First-principles data

[r²SCAN and HSE06] RuSbO₄ in #109: static dielectric constant = 11
[r2SCAN] ZnP₂ in #33: static dielectric constant = 10 [measured: ZnP2 (P21/c): static permittivity = 9.3 (along c)]
[r²SCAN and r²SCAN+rVV10] SmCsS₂ in #166: static dielectric constant = 12
[r2SCAN] PbSrGeO₄ in #19: static dielectric constant = 16
[r²SCAN+U+rVV10 and HSE06] TiMn₅O₁₂ in #12: static dielectric constant = 18
[r²SCAN+U and HSE06] NiTeO₃ in #62: static dielectric constant = 16
[r²SCAN and r²SCAN+rVV10] rhombohedral MoS₂: static dielectric constant = 12 [measured: MoS2 (2H, P63/mmc): static permittivity = 15.4 (in the basal plane, infrared reflectivity)]
[r2SCAN] Li₃GaB₂O₆ in #2: static dielectric constant = 6
[r²SCAN and r²SCAN+rVV10] anti-Ruddlesden-Popper Sr₄P₂O in #139: static dielectric constant = 32
[r2SCAN] ZrCaN₂ in #166: static dielectric constant = 78
[r2SCAN] TiZnO₃ in #36: static dielectric constant = 122 [measured: TiZnO3 (ilmenite, R-3): static permittivity = 21 (ceramic, microwave, about 10 GHz)]
[r²SCAN+U and HSE06] CrIn₃O₆ in #148: static dielectric constant = 10
[r²SCAN+U and HSE06] Mo₂FeKO₈ in #164: static dielectric constant = 9
[r2SCAN] Na2Li2B2O5 in Cmcm: static dielectric constant = 6
[r2SCAN] In₂CdGeN₄ in #121: static dielectric constant = 13
[r2SCAN] MgBeS2 in Cm: static dielectric constant = 7